DFT results

We ran rev-vdW-DF2 on S1 Se5 (P1) and found that its effective mass of electrons is 0.15 m_0.

We ran DFT (PBE) on YHfRu2 (P4/mmm) and found that its cell parameter a is 3.303 Å, its c-axis lattice parameter is 6.723 Å, its density ρ is 10.63 g/cm^3, its average nearest-neighbor distance ⟨dNN⟩ is 2.841 Å, its shortest center-to-vertex distance in the Y coordination polyhedron is 2.957 Å and its distance from Y to its farthest first-shell neighbor is 3.361 Å.

When a free-standing 2D crystal of Bi1 Mn1 Sb1 Te4 (+2.4% biaxial strain in its plane) is calculated with DFT (PBE), the average nearest-neighbor distance ⟨dNN⟩ is 2.997 Å, the distance between the outermost atomic planes is 10.50 Å, the shortest center-to-vertex distance in the Bi coordination polyhedron is 3.061 Å and the distance from Bi to its farthest first-shell neighbor is 3.329 Å.

Experiment gives Ag1 Ga1 Te2 (I-42d) a band gap of 1.15 eV. When Ag1 Ga1 Te2 (I-42d) is calculated with HSE06@PBE, the computed Eg^dir is 0.923 eV.

When Hf2 Mo1 Si4 Ti1 (Pm) (+2% biaxial strain in the (001) plane, other dimensions held) is calculated with DFT (PBE), the electronic density of states near the Fermi level (within about 0.2 eV) is 0.609 states/eV per atom, the strain energy is 14.04 meV per atom and the mean in-plane normal stress in the tension-positive convention is 6.870 GPa.

When Ni2 Re1 Sn1 (Fm-3m) is calculated with DFT-LDA (remark: doubtful), the ΔEf is 0.30 eV atom⁻¹.

We ran r2SCAN meta-GGA on CaAl2ZrO6 (R32) (on the lattice of CaAl2TiO6) and found that its computed Eg^dir is 4.298 eV.

When Ag1 Cu1 Ni1 Sn1 (F-43m) is calculated with MACE-MPA-0 (machine-learned potential), the volume is 15.6 Å³/atom.